## GeSiO4 in Pc, (010) surface, 10.2 Å film
DFT-PBEsol results
electron affinity: 4.41 eV

## BaPbTi2O6 in I4mm, N substituting for O (next to 2 Ti), 1 in 24
DFT-PBEsol results
unit cell dimension a: 5.539 Å
cell length c: 8.286 Å
average nearest-neighbor distance at the 2-coordinate dopant site: 2.007 Å
per-atom volume change ΔV/V0: 0.840 %

## tetragonal RhCuAl₄ intermetallic in I422, (100) slab, d_slab = 11.9 Å
DFT (LDA) results
average nearest-neighbour interatomic distance: 2.474 Å
geometric slab thickness excluding atomic radii: 10.41 Å
min. internuclear distance: 2.431 Å

## monoclinic HfSnGeSi₃N₈ in Pm
DFT-PBE results
ρ_calc: 5.185 g/cm3
average nearest-neighbour interatomic distance: 1.802 Å
unit cell dimension a: 8.117 Å
b: 3.107 Å
cell length c: 8.131 Å
conventional-cell β: 117.9 °

## monoclinic SnGeSi in C2
DFT-PBEsol results
V/N: 25.2 Å3/atom

## GaNO4 in I-4, (100) surface, 9.1 Å film
DFT (LDA) results
remark: doubtful: it includes the strain energy of another functional's geometry
E_surf: -0.26 J m⁻²

## rhombohedral scandium indium oxide ScInO₃ in R3̄, (0001) slab, d_slab = 4.8 Å
DFT-PBE results
ionization potential (IP): 5.37 eV

## rhombohedral rubidium potassium hydride RbKH₂ in R3̄m, neutral hydrogen self-interstitial, periodic cell with 28 atoms
DFT-HSE06 results
calculated largest energy gap near the Fermi level: 2.720 eV
calculated E_LUMO − E_HOMO: 1.151 eV
total spin moment per cell: 1 Bohr magnetons
largest local magnetic moment (spin contribution): 0.035 Bohr magnetons

## orthorhombic hafnium titanium niobium nitride HfTiNbN₃ in Imm2, (010) slab, d_slab = 6.5 Å
DFT-PBEsol results
vacuum work function: 2.66 eV

## B2 nickel monoaluminide, (110) slab, d_slab = 16.2 Å
DFT-PBEsol results
E_surf: 1.81 J m⁻²

## cubic lithium zinc phosphide (LiZnP) in F4̄3m
PBE+D3(BJ) results
calculated largest energy gap near the Fermi level: 1.308 eV
calculated E_LUMO − E_HOMO: 1.308 eV
expt.: band gap 2.04 eV (half-Heusler)

## tungsten mononitride (WN), (112̄0)-oriented film, about 7 Å thick, with molybdenum in place of the outermost tungsten
DFT (LDA) results
vacuum work function: 4.58 eV

## trigonal NbSiC₂ in P3m1, zirconium substitutional on niobium (site 2 of 3), 1 out of 9
DFT-PBEsol results
unit cell dimension a: 3.225 Å
cell length c: 16.33 Å
average nearest-neighbor distance at the 4-coordinate dopant site: 2.164 Å
per-atom volume change ΔV/V0: 0.946 %

## GeSiCSn in P3m1, neutral Sn-on-Ge antisite, 36-atom cell, from the pure elements
DFT-PBEsol results
remark: doubtful: it includes the strain energy of another functional's geometry
ΔEf: 0.83 eV

## Sc₄Se₂TeS₃, 2D sheet
DFT-PBEsol results
ΔE_mix vs. isostructural 2D Sc₂SeTe₂ and 2D Sc₂SeS₂: 4.318 meV atom⁻¹

## rhombohedral SnBi₂Se₂Te₂ in R3m, 2D sheet, 1 ML
DFT-PBE results
remark: doubtful
ionization potential (IP): 3.64 eV

## orthorhombic indium aluminum arsenide In₂AlAs₃ in Imm2, (100) slab, d_slab = 8.4 Å
DFT-PBEsol results
electron affinity: 3.99 eV

## vulcanite (copper monotelluride) in Pmmn
PBE+D3(BJ) results
unit cell dimension a: 3.132 Å
b: 3.983 Å
cell length c: 6.842 Å
ρ_calc: 7.438 g/cm3
average nearest-neighbour interatomic distance: 2.589 Å
average spacing between adjacent layers: 6.842 Å
expt.: a = 3.155, b = 4.092, c = 6.956 Å (diffraction, on the paper's own axes), density 7.09 g/cm³ (orthorhombic, 298 K)

## monoclinic In₂TeSe in Cm
r2SCAN+D3(BJ) results
average spacing between adjacent layers: 8.749 Å

## tetragonal hafnium titanium nitride HfTiN₂ in P4/mmm, (110) slab, d_slab = 4.4 Å
DFT-PBE results
average nearest-neighbour interatomic distance: 2.131 Å
geometric slab thickness excluding atomic radii: 2.366 Å
min. internuclear distance: 2.119 Å

## rhombohedral sodium tantalum niobium oxide Na₂TaNbO₆ in R3
DFT-PBEsol results
calculated VBM–CBM gap: 2.61 eV

## hexagonal Mg₄AsBr₃Cl₂ in P6̄2m, copper substitutional on magnesium (next to 2 As and 3 Br), Cu doping level: 6.25%
DFT-HSE06 results
remark: doubtful
total spin moment per cell: 1 Bohr magnetons

## CsCl-type SiRu in Pm-3m, neutral Si vacancy, 32-atom cell, Ru-rich
DFT-PBE results
remark: doubtful: it includes the strain energy of another functional's geometry
ΔEf: -0.22 eV

## monoclinic CrNbS₂Se₂ in P2/m, 2D sheet, 2-layer
DFT-PBE results
vacuum work function: 5.39 eV

## IrPtCu in P3m1
PET-OMat-S (machine-learned potential) results
V/N: 14.1 Å3/atom

## ScIn3C3 in P-6m2
PET-OMat-S (machine-learned potential) results
ΔHf: 0.93 eV per atom

## monoclinic In₃Al₂N₂As₃ in Cm
MACE-MPA-0 (machine-learned potential) results
K0: 78 GPa

## tetragonal CeRuPO in P4/nmm, (100) slab, d_slab = 7.9 Å
DFT-PBEsol results
net spin moment: 0.11 Bohr magnetons per atom

## orthorhombic sulfur (S) in Cmmm, (001) slab, d_slab = 15.5 Å
DFT (LDA) results
E_surf: 0.39 J m⁻²

## hexagonal tin carbide (SnC) in P6₃mc, (101̄0) slab, 12.3-Å-thick slab passivated with hydrogen
HSEsol results
electron affinity: 2.52 eV

## CuAgO in Cmme
DFT-PBE results
ρ_calc: 6.562 g/cm3
average nearest-neighbour interatomic distance: 1.936 Å
unit cell dimension a: 6.051 Å
b: 7.452 Å
cell length c: 4.207 Å
average distance between Cu and its 2 nearest neighbours: 1.828 Å

## monoclinic zirconium aluminum carbide Zr₅Al₂C₃ in C2/m, boron substitutional on carbon (site 2 of 2), 1 out of 9
DFT-PBE results
density of states within about 0.4 eV of the Fermi energy: 0.397 states/eV per atom